First-principles data

Compound; Symmetry; System; expt.; Functional; Volume per atom [Å^3/atom]
ordered Ge0.25Si0.75C; P3m1; -; -; optB88-vdW; 11
HfZr2Ti2N5; R-3m; +1% uniaxial strain along [0001]; -; DFT (PBEsol); 11
WN; I4/mmm; -1.2% (001) biaxial strain; unstrained WN (P-6m2): volume 10.23 Å³/atom (diffraction); DFT (PBE); 12
ScGaO3; R3c; -1% uniaxial strain parallel to [0001]; -; DFT (PBEsol); 11